DFT results

Task: estimate the MACE-MPA-0 (machine-learned potential) result for rutile PtO2.
Answer: volume 11.3 Å³ per atom

Task: estimate the EAM (force field) result for PtCo9Al2 in P-3m1 (at 2.5 GPa).
Answer: volume 11.7 Å³ per atom

Task: estimate the DFT-PBE result for NaLiTaNbO6 in R3.
Answer: volume 11.7 Å³ per atom

Task: estimate the DFT-PBEsol result for ordered InGa0.5Al0.5S3 in No. 146 (R3 ordered phase, 25% dissimilar pairs).
Answer: volume 19.6 Å³ per atom

Task: estimate the PET-MAD-S 1.6 (machine-learned potential) result for Hf4CN3 in No. 65 (+1% (001) biaxial strain).
Answer: volume 12.0 Å³ per atom

Task: estimate the DFT (r2SCAN) result for ordered In0.8Ga0.2P0.2Sb0.8 in No. 8 (-2% (010) biaxial strain).
Answer: volume 31.0 Å³ per atom

Q: What does SevenNet-0 (machine-learned potential) give for CrSe in Fm-3m (at 3 GPa)?
A: The volume is 18.8 Å³ per atom.
In the lab, CrSe (P63/mmc) at ambient pressure shows a volume of 17.69 Å³/atom (diffraction).

Q: What does rev-vdW-DF2 give for PdWS3Se in P3m1 (at 1.5 GPa)?
A: The volume is 18.4 Å³ per atom.

Task: estimate the rev-vdW-DF2 result for h-BN in No. 194 (+3% [11-20] uniaxial strain).
Answer: volume 9.2 Å³ per atom
In the lab, unstrained BN (P63/mmc) shows a volume of 9.04 Å³/atom (diffraction).

Q: What does DFT (LDA) give for AlIn2Sb3 in No. 156?
A: The volume is 31.6 Å³ per atom.

Q: What does rev-vdW-DF2 give for Mo3Sn3C4Ge2 in No. 156?
A: The volume is 16.7 Å³ per atom.

Q: What does DFT-PBEsol give for ordered Sn0.4Ge0.6Se in No. 12?
A: The volume is 23.4 Å³ per atom.